Calculated properties

Crystal	Symmetry	Case	Theory	Remark	Result	observed
Hg2Zn4S5Se	R3m	-	r2SCAN	without LO-TO splitting	top optical phonon 335 cm-1	-
rhombohedral InB4NAs4	R3m	-	r2SCAN+SOC	-	computed band gap 0.36 eV	-
hexagonal dilithium peroxide	P6_3/mmc	under biaxial strain of +2% in the (11-20) plane, other dimensions fixed	r2SCAN	-	computed smallest direct gap 2.730 eV	unstrained LiO (P63/mmc): optical gap = 3.0 eV (powder, 295 K, UV/Vis diffuse reflectance)
tetragonal LaRuIrGa2	I-4m2	-	PBEsol	-	volume 18.4 Å³/atom	-
Hg4SSeTe2	Amm2	-	SCAN	doubtful: it includes the strain energy of another functional's geometry	energy of formation -0.15 eV/atom	-
In2Ti2O7	C2/m	-	r2SCAN	-	volume 13.7 Å³/atom	-
orthorhombic Sc4As3S	Cmmm	under biaxial strain of +2% in the (001) plane, other dimensions fixed	PBEsol	-	lowest optical phonon at the zone centre (negative if imaginary) 109.3 cm⁻¹	-
orthorhombic Na2Al2Po3Te	Fmm2	-	vdW-DF-C09	-	mean electron mass 0.24 m_e	-